First-principles data

In experiments on Y2Si2O7 (C2/m), the thermal conductivity is 5.4 W/(m K) (295 K). Within r²SCAN, beta-Y2Si2O7 (temperature: 300) is found to have a r2SCAN BTE lattice thermal conductivity along c at 300 K of 8.18 W/m-K. Zn4InPTe4 (R3m) was studied in HSE06+D3, where its atomic volume equals 27.0 Å3/atom. Mg2AlVN4 (I-4) was studied in r²SCAN+rVV10, where its calculated density equals 3.28 g/cm³, its signed distance to the hull of all other phases (positive above) equals 42 meV per atom and its E_coh equals 5.21 eV/atom. Within r²SCAN, tetragonal RhIrO4 (P-42_1m, #113) is found to have a maximum local magnetic moment of 0.22 Bohr magnetons, a saturation magnetization of 0.00 T, an unsigned degree of spin polarisation at EF of 0.00 % and a lowest energy among non-FM spin configurations, referenced to FM of -4 meV per magnetic atom.